Formula & Symmetry & System & experiment & Method & Result \\
\hline
Zn$_{4}$MnS$_{5}$ & P6$_{3}$mc & - & - & GGA-PBE & mass density 3.853 g/cm^3; average distance from each atom to its closest neighbor 2.364 angstrom; unit-cell edge length a 3.866 angstrom; length of lattice vector c 31.74 angstrom \\
CdHgZn2S4 & Cm & -3% biaxial strain in the (100) plane & - & TPSS & hole effective mass (harmonic mean over directions) 0.328 m0 \\
CuPt-ordered Ga2AsSb & R3m & - & GaAs0.5Sb0.5 (alloy, F-43m): band gap = 0.81 eV & DFT-LDA & theoretical bandgap energy 0.00 eV \\
Ni$_{3}$CoGe$_{2}$Si$_{2}$ & P4mm & -1.6% uniaxial strain along [001] & - & GGA-PBEsol & unit-cell edge length a 4.511 angstrom; length of lattice vector c 4.685 angstrom; mass density 7.602 g/cm^3; average distance from each atom to its closest neighbor 2.316 angstrom; distance from nickel to the closest atom in its first coordination shell 2.277 angstrom; maximum distance from Ni to its first-shell neighbors 2.708 angstrom \\
ZrMoP2 & Imm2 & +1.5% uniaxial strain along [001], other dimensions held & - & PET-OMAD-S (machine-learned potential) & energy relative to the unstrained structure 2.659 meV atom⁻¹; uniaxial stress (+ tensile, − compressive) 3.486 GPa \\
ordered Zn$_{0.5}$Cd$_{0.5}$Se & R3m & - & Zn0.5Cd0.5Se (alloy, F-43m): band gap = 2.1 eV (experimental value quoted from Adachi's 2009 compilation) & DFT-LDA & theoretical bandgap energy 0.70 eV \\
Pb$_{2}$Pd$_{3}$Co$_{5}$Ge$_{2}$ & Pmm2 & at 4.5 GPa & - & AM05 & net spin moment 0.20 Bohr magnetons per atom \\
Pt2BeGa & Fm-3m & - & - & WC & cell volume per atom 13.3 Å^3/atom \\